First-principles data

crystal; space group; measured; method; computed band gap [eV]
orthorhombic Ra2BaI3F3; Pmmn, orthorhombic; -; HSE06; 5.19
NaSbP2S6; Pc; -; HSE06; 2.25
Tl2Ag2ThTe4; C2/m; -; HSE06; 1.26
YTi2O5F; P21/m; -; HSE06; 4.87
cubic perovskite RbMgF3; -; -; HSE06; 9.46
monoclinic InGa2Se3; Cm, monoclinic; -; HSE06; 1.51
orthorhombic CaNbO3(OH); Pca21, orthorhombic; -; HSE06; 4.82
NbS2I2; P-1; -; HSE06; 2.19
rhombohedral CaLaNSe; R3m, rhombohedral; -; r²SCAN; 2.00
monoclinic Ca5P8; C2/m, monoclinic; -; HSE06; 1.88
tetragonal CsNb2HO5; P41, tetragonal; -; HSE06; 3.92
orthorhombic RbGeCl3; Pna21, orthorhombic; RbGeCl3 (P21/m): optical gap = 3.9 eV (powder, UV-visible absorption edge); r²SCAN; 3.07
GeS2; Pmc21; GeS2 (amorphous): optical gap = 3.15 eV; HSE06; 2.47
hexagonal SrGa2O4; P6322, hexagonal; SrGa2O4 (phase not stated): optical gap = 4.7 eV (optical absorption); HSE06; 4.38
RbK7GaSn; P3m1; -; r²SCAN; 0.00
NiAs-type PtBi; P63/mmc, hexagonal; band gap = 0 eV (B8_1, a metal, no gap); vdW-DF-cx; 0.00
Ca2MgSi2O7; P-421m; optical gap = 7.0 eV (roughly, between 10 K and room temperature, from the excitation spectra of Eu²⁺); an optimally tuned hybrid; 8.04
rhombohedral YSiTe3; R-3, rhombohedral; -; HSE06; 1.60
PbHgP2Se6; P-1; -; DD-r²SCANH with spin-orbit coupling; 2.38
hexagonal YCuSi; P-6m2, hexagonal; -; r²SCAN; 0.00
orthorhombic Na2PtTe2; Immm, orthorhombic; -; HSE06; 0.88
CaTi2Al14Si6; Fd-3m; -; PBEsol; 0.00
NH4VO3; Pbcm; -; HSE06; 4.70
rhombohedral ScGaO3; R3c, rhombohedral; -; HSE06; 5.72
orthorhombic La2NiIrSi2; Imm2, orthorhombic; -; r²SCAN+rVV10; 0.00
tetragonal LiGaCl4; I-4, tetragonal; -; G0W0 with spin-orbit coupling; 8.02
cubic LiTiIr2; Fm-3m, cubic; -; r²SCAN; 0.00
tetragonal LiAgO; I4/mmm, tetragonal; -; G0W0 with spin-orbit coupling; 2.62
tetragonal Zr5RuSb2; I4/mcm, tetragonal; -; r²SCAN+rVV10; 0.00
K2LiNbO4; Amm2; -; HSE06; 3.77
rhombohedral GaSi2P; R3m, rhombohedral; -; evGW0; 1.71
monoclinic Ga4GeS4; Cc, monoclinic; -; r²SCAN+rVV10; 2.38